crystal  symmetry  case  theory  remark  result  experiment
Ca6PtO8  Fm-3m, cubic  Li_i^{×} defect, 30 atoms/cell  GGA-PBEsol  -  maximum host-atom displacement 0.626 Å  -
PtPdSi  P4/nmm  neutral Pd vacancy, 24-atom cell  r2SCAN meta-GGA  doubtful: the result may have an error that comes from the set-up or the analysis  mean outward NN displacement Δr around the defect -0.138 Å  -
ordered Mg0.4Cd0.2Zn0.4Se(100)  Imm2, orthorhombic  8.2-Å-thick slab  HISS  -  EA 3.42 eV  -
Zr2WSi2  P4/mbm, tetragonal  V_W^{×} defect, 30 atoms/cell  MS-B86bl  -  DOS within ~0.4 eV of EF 0.401 states/eV per atom  -
P2S3  Pmn21, orthorhombic  freestanding sheet, 4 ML  rVV10  -  EA 3.92 eV  -
LaAg3Zn2(10-10)  P63/mmc, hexagonal  3.9-Å-thick slab  vdW-DF-C09  doubtful: it includes the strain energy of another functional's geometry  γ_surf 1.44 J/m2  -
Sr5Pd2Ag  Fmmm, orthorhombic  V_Sr^{×} defect (3-fold site), 32 atoms/cell  GGA-PBEsol  doubtful: it relaxed to a cell whose proportions differ from the given one's by over 8%  DOS within ~0.4 eV of EF 0.608 states/eV per atom  -
ordered Pd2PtAl0.5In0.5  I4/mmm, tetragonal  -  SCAN+rVV10  -  formation energy -0.57 eV atom⁻¹  -
Y5Co2Pt  Fmmm, orthorhombic  Fe_Co defect, 1/8 substitution  HSE06 hybrid DFT  -  substitution energy E_sub 1.34 eV  -
NbMo3Se6Te2  P3m1, trigonal  V_Se^{×} defect (site 3 of 6), 36 atoms/cell  r2SCAN+rVV10  -  mean outward NN displacement Δr around the defect 0.210 Å; maximum host-atom displacement 0.334 Å  -
Au6Ag5Ge  Immm, orthorhombic  -  r2SCAN meta-GGA  -  calculated electronic band gap 0.00 eV  -
Na12P4SbSe15  R3m, rhombohedral  -  r2SCAN meta-GGA  -  maximum site-projected spin moment 0.279 μB  -
ZrReS4  -  freestanding sheet  GGA-PBEsol  -  work function Φ 5.67 eV  -
Ta5W4Pt  P4/mmm, tetragonal  -  MACE-MPA-0 (machine-learned potential)  -  elastic stiffness c44 82.24 GPa; Poisson's ratio νH in the Hill approximation 0.350; isotropic aggregate VP 4.731 km s⁻¹; transverse sound velocity vt of the polycrystalline aggregate 2.273 km s⁻¹; Debye characteristic temperature from elastic data 295.6 K  -
AgHS  Aem2, orthorhombic  freestanding sheet, 1 ML  rVV10  -  electron band mass 0.47 mₑ  -
Ba5Ta4O15  P-3m1  -  GW (G0W0 from HSE06)  -  calculated largest energy gap near the Fermi level 5.112 eV; calculated occupied-unoccupied gap 5.112 eV  band gap 4.5 eV (powder, diffuse reflectance)
BiAlTe3  P21/m, monoclinic  -  PET-MAD-S 1.6 (machine-learned potential)  -  formation energy -0.35 eV atom⁻¹  -
Fe2Sn13  P-1  (001) surface, 15.7 Å film  HSE06 hybrid DFT  doubtful: it includes the strain energy of another functional's geometry  γ_surf 0.61 J/m2  -
Zr2Co2Sn(101)  P4/mbm, tetragonal  11.9-Å-thick slab  HSEsol  -  DOS within ~0.2 eV of EF 0.416 states/eV per atom  -
Cd4MnS5  I-4  I substituting for S (next to 3 Cd and 1 Mn), 1 in 15  r2SCAN+rVV10  doubtful: the moment doesn't fit the electron count, so bands are partly filled on this k-mesh  total magnetization of the cell 14.89 μB; maximum site-projected spin moment 4.361 μB  -
Sn3S2Se4  -  Sn_Se^{×} defect (site 2 of 2) in a sheet, 27-atom host supercell, chemical potentials taken from the elemental phases  GGA-PBEsol  -  defect formation energy 1.16 eV  -
TiTa2Ge6  C222  -  GGA-PBEsol  -  formation energy -0.40 eV atom⁻¹  -
Ca3N2(100)  C2/m, monoclinic  4.9-Å-thick slab  r2SCAN meta-GGA  -  EA 2.25 eV  -
NbW3S3Se5  Cm, monoclinic  -  r2SCAN+rVV10  -  DOS within ~0.4 eV of EF 0.284 states/eV per atom  -